Calculated properties

Crystal	Space group	Case	measured	Method	Remark	Atomic volume [Å³ per atom]
MoGeSi	P-62m	-	-	PET-OMat-S (machine-learned potential)	-	15.3
CdSn₂ZnO₄	Pm	-	-	SCAN+rVV10	-	15.1
zinc blende BAs	-	-1.5% axial strain in the [001] direction	unstrained BAs (F-43m): volume = 13.63 Å³/atom (diffraction)	PET-MAD-S 1.6 (machine-learned potential)	-	13.6
MgCd3SeTe3	P3m1	-	-	PET-MAD-S 1.6 (machine-learned potential)	-	33.2
MgFe2O3	C2/m	at 1.5 GPa	-	N12	not the ground state	9.1
Sc6O	P-31m	at 1.5 GPa	-	SCAN+rVV10	-	20.4
Sc2O	I41/amd	-	-	DFT (r2SCAN)	-	15.5
In₆P₃Sb₂As	C2/m	-	-	DFT (LDA)	-	22.6
orthorhombic SrCuO₂	-	-2% isotropic strain within the (010) plane	-	PET-OMAD-S (machine-learned potential)	-	13.7
Li₃SbS₄	P-43m	-	-	DFT (PBEsol)	-	21.2
FeSi-type CoSi	-	-	-	GFN1-xTB (tight binding)	-	11.5
InGaSbP	Cm	-	-	PET-OMat-S+D3(BJ) (machine-learned potential)	-	26.9